Calculated properties

We ran r²SCAN on tetragonal Co₂CdGeO₅ in P4/nmm and found that its largest spin moment on one atom is 2.690 μB.
We ran PET-OMAD-S (machine-learned potential) on monoclinic SnGeSi₄N₈ in Pm (+1.6% biaxial strain in the (001) plane) and found that its volume is 11.9 Å³ per atom.
When tetragonal NbZr₂Hf₂N₅ in I4/mmm is calculated with GGA-PBE, the lattice constant a is 3.202 Å, the lattice constant c is 22.79 Å, the density is 9.982 g/cm³, the mean distance to the nearest neighbour is 2.245 Å, the shortest distance from Nb to its first shell of neighbours is 2.264 Å and the longest distance from Nb to its first shell of neighbours is 2.275 Å.
We ran MACE-MPA-0 (machine-learned potential) on cubic ZnSe (+1.5% biaxial strain in the (001) plane) and found that its energy relative to the unstrained cell is 2.213 meV/atom and its mean in-plane stress, positive in tension is 0.977 GPa.
We ran SevenNet-l3i5 (machine-learned potential) on monoclinic MoNi in P2/m and found that its lowest optical phonon at the zone centre (negative if imaginary) is -29.05 cm⁻¹.
We ran PBE0@PBE on In4Se3S in P3m1 (+2.4% biaxial strain in the (0001) plane, other dimensions held) and found that its computed band gap is 0.81 eV.
When Pb2SeTe in P4/mmm is calculated with MACE-MPA-0 (machine-learned potential) (remark: without LO-TO splitting), the top optical phonon is 73 cm⁻¹.
When rhombohedral YRbS₂ in R3̄m (+2% biaxial strain in the (11-20) plane, other dimensions held) is calculated with GGA-PBEsol, the energy relative to the unstrained cell is 7.287 meV/atom and the mean in-plane stress, positive in tension is 2.074 GPa.
In experiments on GeTe (R3m), the formation enthalpy is -33.5 kJ/mol, or -0.174 eV/atom. When hexagonal GeTe in P6₃/mmc is calculated with GGA-PBEsol, the energy of formation is -0.04 eV per atom.
When orthorhombic NiCo₃Si₂ in Amm2 (on the lattice of Co3NiAl2) is calculated with GGA-PBE, the density of states within about 0.2 eV of the Fermi level is 0.986 states/eV per atom, the spin polarisation near the Fermi level is -51.77 % and the largest spin moment on one atom is 1.253 μB.
Experimentally, unstrained Cr2MgO4 (Fd-3m) has an ordered moment of 2.63 μB (for Cr, 4.2 K). We ran GGA-PBEsol on spinel Cr₂MgO₄ (on the lattice of MgTi2O4) and found that its shear modulus (Hill average) is 74.41 GPa, its Young's modulus (Hill average) is 193.0 GPa, its elastic constant C11 is 227.6 GPa, its elastic constant C12 is 123.9 GPa, its elastic constant C44 is 94.78 GPa and its largest spin moment on one atom is 2.430 μB.
When orthorhombic Y₂EuSe₄ in Pnma is calculated with PBE+U, the energy of formation is -2.23 eV per atom.
When monoclinic MoWO₄ in Cm is calculated with PET-OMAD-S+D3(BJ) (machine-learned potential), the volume is 11.2 Å³ per atom.
We ran PBE0@PBE on a nanosheet of ZrHfS₄ and found that its ionization potential is 7.34 eV.
We ran GGA-PBEsol on orthorhombic Sn₄SSe₂Te in Pmmm (+2.25% shear strain between [001] and [010]) and found that its computed band gap is 0.00 eV.
We ran PET-MAD-S 1.6 (machine-learned potential) on AgZnSi in P-6m2 (remark: without LO-TO splitting) and found that its top optical phonon is 329 cm⁻¹.
We ran EAM (force field) on cubic W₃Fe₅ in Im3̄m and found that its volume is 13.0 Å³ per atom.
When tetragonal ZrCaO₂I₂ in P4mm is calculated with GW (G0W0@PBE), the computed band gap is 2.43 eV.
Experimentally, SnS (Fm-3m) has a volume of 24.39 Å³/atom (diffraction). We ran PET-MAD-S 1.6 (machine-learned potential) on NaCl-type SnS and found that its volume is 24.7 Å³ per atom.
We ran GGA-PBEsol on rhombohedral AlInMgO₄ in R3m (at 6 GPa) and found that its change in volume is -3.291 %.
When orthorhombic SiGe₉ in Imm2 is calculated with SevenNet-l3i5 (machine-learned potential), the lowest optical phonon at the zone centre (negative if imaginary) is 64.11 cm⁻¹.
In experiments on unstrained CuCaO2 (P4/mmm), the band gap is 1.5 eV. When orthorhombic CuCaO₂ in Cmcm (on the lattice of SrCuO2) is calculated with GGA-PBEsol, the computed band gap is 0.00 eV.
We ran HSE on orthorhombic TiSi₂O₆ in C222 (at 12 GPa) and found that its computed band gap is 6.20 eV.
We ran r²SCAN on orthorhombic MnVZr in Imma (remark: doubtful: it includes the strain energy of another functional's geometry) and found that its energy of formation is -0.03 eV per atom.